First-principles data

At the PBE+D4 level, 2H-silicon carbide (biaxial ε∥ = +0.8%, (11-20) plane) shows a computed energy band gap of 2.21 eV. As measured, unstrained SiC (2H, P63mc) has a band gap of 3.3 eV (298 K, indirect, approximate).

According to HSE06@PBE, CaMg2As2 in P-3m1 has a computed energy band gap of 1.94 eV.

At the WC level, zinc-blende BeS in F-43m shows a computed energy band gap of 2.92 eV. Measurements on BeS (F-43m) find a band gap of 5.5 eV.

At the DFT (PBEsol) level, KZnP in P-6m2 shows a computed energy band gap of 0.83 eV.

At the optB88-vdW level, graphite (C) in P63/mmc (at 8 GPa) shows a computed energy band gap of 0.00 eV. Experimentally, C (graphite, P63/mmc) at ambient pressure has a band gap of 0.0 eV (0 K).

According to HSE06@PBE, CuAu-ordered InGaP2 in P-4m2 has a computed energy band gap of 1.75 eV. In the lab, InGaP2 (phase not stated) shows a band gap of 1.83 eV (p-type layer in tandem cell).

According to DFT (PBE), B2 GaRu in Pm-3m, no. 221 (at a pressure of 1.5 GPa) has a computed energy band gap of 0.00 eV.

According to DFT (PBEsol), MgGeN2 in P3m1 (+3% biaxial strain in the (0001) plane) has a computed energy band gap of 0.00 eV. When MgGeN2 (Pna21) is measured, the band gap is 4.28 eV (film, optical transmittance).

According to HSE06@PBE, antifluorite potassium selenide has a computed energy band gap of 3.02 eV.

At the revPBE level, hcp rhenium shows a computed energy band gap of 0.00 eV. In experiments on Re (P63/mmc), the band gap is 0 eV (a metal, no gap).

According to optB88-vdW, stumpflite (PtSb) has a computed energy band gap of 0.00 eV. In experiments on PtSb (P63/mmc), the band gap is 0 eV (B8_1, a metal, no gap).

At the DFT (r2SCAN) level, hexagonal Li3P in P63/mmc (+1% biaxial strain in the (11-20) plane) shows a computed energy band gap of 1.10 eV.